DFT results

Compound, Symmetry, Case, measured, Functional, Remark, Result
alpha-PbO, P4/nmm, "sheet, 2 layers", -, GGA-PBEsol, -, valence band maximum below the vacuum level 4.19 eV
Cu3InO2, R-3m, -, -, GGA-PBEsol, doubtful: it includes the strain energy of another functional's geometry, E_f -0.36 eV atom⁻¹
GeSi3, P3m1, "neutral Si vacancy (site 8 of 9), 36-atom supercell, Ge-rich conditions", -, MACE-MPA-0 (machine-learned potential), doubtful, formation enthalpy 2.75 eV
AlSc3N4, I4/mmm, "neutral N self-interstitial, 32-atom supercell, referenced to the pure elements", -, MACE-MPA-0 (machine-learned potential), -, formation enthalpy 2.49 eV
HfTiSe4, P21/m, "(010) surface, 7.7 Å film", -, r²SCAN, -, calculated band gap 1.00 eV
rutile-type ZrO2, P42/mnm, "(100) surface, 7.4 Å film", ZrO2 (phase not stated): electron affinity = 2.5 eV, GGA-PBEsol, -, conduction band minimum below the vacuum level 3.84 eV
NbTaCr2Se8, Pm, -, -, MS2, doubtful: it includes the strain energy of another functional's geometry, E_f -0.72 eV atom⁻¹
ZnMg3Ge2Si2N8, P1, -, -, LDA, -, hole effective mass (harmonic mean over directions) 1.407 m_0; excess enthalpy over a mechanical mixture of P21 Zn2GeSiN4 and P21 Mg2GeSiN4 -2.561 meV atom⁻¹
Ge3N4, I-43d, -, Ge3N4 (phase not stated): static permittivity = 6.5 (film), GGA-PBE, -, ε(0) 12.2
paraguanajuatite (Bi2Se3), -, -, volume = 28.38 Å³/atom (diffraction), LDA, -, V/N 27.2 Å3/atom
Au5Sb, R32, "neutral Au vacancy (next to 9 Au and 3 Sb), 24 atoms per supercell", -, GGA-PBEsol, -, mean outward displacement of first-shell atoms from the defect site -0.067 Å; maximum host-atom displacement Δr_max 0.285 Å
Ti3SiO8, P-4m2, "substitutional As on the O site (next to 2 Ti), sublattice concentration 1/16", -, PBEsol0, -, calculated energy gap between occupied and unoccupied states 2.072 eV; net spin magnetic moment per cell 1 μ_B; largest single-site spin moment (m_max) 0.382 μ_B